First-principles data

When MgH2Te2 (P-3m1) is calculated with r2SCAN+rVV10, the theoretical VBM–CBM gap is 2.49 eV. We ran HSE06 on Sr18NiTi8O36 (Fmmm) and found that its theoretical VBM–CBM gap is 2.79 eV. In the lab, CaSi2 (R-3m) shows a band gap of 0 eV (3-layer polytype, metallic, no gap). We ran r²SCAN on 3R-CaSi2 (R-3m) and found that its theoretical VBM–CBM gap is 0.00 eV. When monoclinic ScPSe4 (C2/m) is calculated with HSEsol, the theoretical VBM–CBM gap is 1.54 eV. We ran HSE06 on trigonal AlSi3C3N (P3m1) and found that its theoretical VBM–CBM gap is 3.15 eV. When hexagonal Ru2TiSn (P6_3/mmc) is calculated with r2SCAN+rVV10, the theoretical VBM–CBM gap is 0.00 eV. When kagome CsTi3Bi5 is calculated with r2SCAN+rVV10, the theoretical VBM–CBM gap is 0.00 eV. We ran HSE06 on Y2CTe (R-3m) and found that its theoretical VBM–CBM gap is 0.00 eV. We ran HSE06 on rhombohedral BaPt4Si6P6 (R-3) and found that its theoretical VBM–CBM gap is 0.15 eV. We ran HSE06 on rhombohedral Tl2TaNbO6 (R3) and found that its theoretical VBM–CBM gap is 3.78 eV. When ZnPtO3 (R3c) is calculated with HSE06, the theoretical VBM–CBM gap is 2.47 eV. When monoclinic Zr5Al2SiN (Cc) is calculated with r²SCAN, the theoretical VBM–CBM gap is 0.00 eV. We ran HSE06 on tetragonal In2TeO6 (P4_2/mnm) and found that its theoretical VBM–CBM gap is 2.45 eV. We ran r²SCAN on orthorhombic BaAu2GeS4 (I222) and found that its theoretical VBM–CBM gap is 1.22 eV. We ran r²SCAN on In3Ge(PF6)3ClF (P1) and found that its theoretical VBM–CBM gap is 4.34 eV. We ran HSE06 on orthorhombic Ru2Al4Si (Pnma) and found that its theoretical VBM–CBM gap is 0.00 eV. When GeSiAs2 (Cm) is calculated with r²SCAN, the theoretical VBM–CBM gap is 0.84 eV. When orthorhombic Al2TaO4N (Pnma) is calculated with HSE06, the theoretical VBM–CBM gap is 4.03 eV. When monoclinic Rb3Ag2GaSeS3 (P2_1/c) is calculated with r2SCAN+rVV10, the theoretical VBM–CBM gap is 2.26 eV. We ran r²SCAN on orthorhombic Mg2AsN3 (Cmc2_1) and found that its theoretical VBM–CBM gap is 3.26 eV. When trigonal TlGeS (P-3m1) (start: r²SCAN) is calculated with GW (G0W0 from r2SCAN), the theoretical VBM–CBM gap is 0.68 eV. When tetragonal HfPN (P4/nmm) is calculated with GGA-PBEsol, the theoretical VBM–CBM gap is 0.00 eV. We ran r2SCANh on monoclinic Hf3(CN2)F10 (C2/m) and found that its theoretical VBM–CBM gap is 4.78 eV. When V5NiSi2 (P-4m2) is calculated with GGA-PBEsol, the theoretical VBM–CBM gap is 0.00 eV. Measurements on W0.5Mo0.5S2 (alloy, P63/mmc) find a band gap of 1.4 eV (photoluminescence at ambient conditions). When orthorhombic ordered W0.5Mo0.5S2 (Pmmn) is calculated with HSE06+D3, the theoretical VBM–CBM gap is 1.25 eV. We ran HSE06 on BePt2S3 (I-4m2) and found that its theoretical VBM–CBM gap is 2.11 eV. We ran HSE06 on rhombohedral Ho6RuO12 (R-3) (remark: 4f levels left out) and found that its theoretical VBM–CBM gap is 1.00 eV. When Mg0.2Zn0.8O (wurtzite, P63mc) is measured, the band gap is 3.58 eV (film, 300 K, UV-Vis transmittance and reflectance). We ran HSE06 on orthorhombic ordered Mg0.2Zn0.8O (Cmc2_1) and found that its theoretical VBM–CBM gap is 3.01 eV. When monoclinic Pt6SbS11 (P2/m) is calculated with HSE06, the theoretical VBM–CBM gap is 0.91 eV. When orthorhombic ScW2C3 (Immm) is calculated with r²SCAN, the theoretical VBM–CBM gap is 0.00 eV. When Sn6Ge7Te10S3 (R3) is calculated with HSE06, the theoretical VBM–CBM gap is 0.81 eV. We ran DD-r2SCANH with spin-orbit coupling on AlSiAs (Pmn21) and found that its theoretical VBM–CBM gap is 1.59 eV.